According to r2SCAN, orthorhombic Pd3Zn2Si (Cmmm, orthorhombic) has a real part of the relative permittivity at 633 nm of -8.6 and a dielectric loss factor ε″ at 633 nm wavelength of 4.7.
According to r2SCAN+U, SrFeCmRuO6 (Pc) has an energy above the convex hull of 20 meV atom⁻¹, a calculated density of 8.11 g/cm^3, a net magnetisation of 0.00 μB per formula unit and a spin-orbit-corrected formation energy per atom of -2.406 eV/atom.
According to r2SCAN+rVV10, Ba(C2H2O4)(C2O4)·2H2O (C2/c) has a C44 of 12.3 GPa, a C55 of 21.8 GPa, a C66 of 23.0 GPa, a C15 of 9.2 GPa, a C25 of 0.7 GPa and a C35 of -3.0 GPa.
According to r2SCAN, YZrO3 (C2) has a magnetic moment per atom of 0.00 Bohr magnetons per atom.
According to r2SCAN, trigonal Ba3InRu2O9 (P-3m1, trigonal) has a cell volume per atom of 13.5 Å³/atom. Experiment gives Ba3InRu2O9 (P63/mmc) a volume of 14.11 Å³/atom (diffraction).
According to r2SCAN+U+rVV10, monoclinic K2TlCrBr6 (P2_1/c, monoclinic) has a maximum spin moment within an atomic sphere of 2.93 μ_B and an energy of the lowest competing magnetic order relative to the lowest altermagnetic order of -0.9 meV per magnetic atom.
At the r2SCAN level, Na3BN2 (P21/c) shows a mean Bader basin volume V_Bader of Na of 9.1 Å3, a mean Bader basin volume V_Bader of B of 4.0 Å3 and a mean Bader basin volume V_Bader of N of 25.1 Å3.
According to r2SCAN, orthorhombic Ti2BC (Cmcm, orthorhombic) has a calculated band gap Eg of 0.00 eV.
According to HSE06, monoclinic NH4NaNi3(P2O7)2·2H2O (C2/c, monoclinic) has a calculated band gap Eg of 5.80 eV.
At the r2SCAN+U level, triclinic CaMn2(P2O7)2 (P1, triclinic) shows a compression modulus of 64 GPa.
According to r2SCAN+rVV10, Sb-121 Moessbauer spectrometry of orthorhombic BaCaMgSbAs (Cmc2_1, orthorhombic) has a δIS (Sb, rel. to InSb) of 1.36 mm/s, an e²qQ for Sb of 3.03 mm/s, a principal component of the electric field gradient at the antimony site of 6.90 ×10²¹ V/m² and a quadrupole asymmetry parameter for antimony of 0.97.
At the r2SCAN level, triclinic CaWON2 (P1, triclinic) shows a calculated band gap Eg of 2.76 eV.
At the r2SCAN+rVV10 level, tetragonal Sr4YSe5 (I4/m, tetragonal) shows an electron occupation of the 4d subshell per yttrium atom of 2.0, an electron occupation of the 4p subshell per selenium atom of 5.2 and an occupied Se 4p band center relative to the Fermi level of -4.31 eV.
At the r2SCAN level, cubic Sr2AuScO6 (Fm-3m, cubic) shows a B/G of 1.76, a longitudinal elastic wave velocity (vl) of 6.50 km/s, a sound velocity vT (shear mode) of 3.69 km/s, a Debye-averaged speed of sound of 4.11 km/s, a Debye temperature (ΘD) of 521 K and a κph,min of 1.4 W/(m·K).
At the r2SCAN+U shifted to the HSE06 gap level, rhombohedral perovskite LaCoO3 shows an index of refraction at 589 nm for light polarized perpendicular to the c-axis of 2.65.
According to r2SCAN, tetragonal La2Pd4AuP3 (P-4m2, tetragonal) has a calculated density of 8.83 g/cm^3.
According to r2SCAN, tetragonal Ba4Cu (I4/m, tetragonal) has an average QTAIM charge of Ba of 0.41 e and an average QTAIM charge of Cu of -1.66 e.
At the r2SCAN shifted to the HSE06 gap level, Ba2CuTaO6 (Fm-3m) shows an α_direct at λ = 589 nm of 2.6 per μm and an ideal solar cell efficiency for a 0.5 μm thick absorber with direct absorption only of 19.6 %.
According to r2SCAN, orthorhombic RbAgCO3 (Ibca, orthorhombic) has a hole effective mass along b of 3.2 m_0, a hole effective mass along the a axis of 8.2 m_0 and a c-axis hole effective mass of 11 m_0.
At the r2SCAN level, orthorhombic ScFeSi2 (Cmce, orthorhombic) (remark: metallic, and in good metals electrons carry most of the heat) shows a B/G of 1.37, a longitudinal elastic wave velocity (vl) of 7.65 km/s, a sound velocity vT (shear mode) of 4.65 km/s, a Debye-averaged speed of sound of 5.14 km/s, a Debye temperature (ΘD) of 634 K and a κph,min of 1.6 W/(m·K).
At the r2SCAN level, rhombohedral La2FeRu3 (R-3m, rhombohedral) shows an absorption cross section per unit volume of a small sphere in water from 400 to 700 nm of 13 μm²/μm³ and an absorption cross section per unit volume of a small sphere in water from 700 to 1350 nm of 3.3 μm²/μm³.
According to r2SCAN+rVV10, hexagonal CsHoS2 (P6_3/mmc, hexagonal) has an enthalpy of formation of -2.18 eV/atom.
At the r2SCAN level, tetragonal Ba3GeO5 (P4/ncc, tetragonal) shows an average QTAIM charge of Ba of 1.56 e, an average QTAIM charge of Ge of 2.34 e and an average QTAIM charge of O of -1.41 e.
According to r2SCAN, monoclinic Co3Ni8 (C2/m, monoclinic) has a C46 of -11.5 GPa.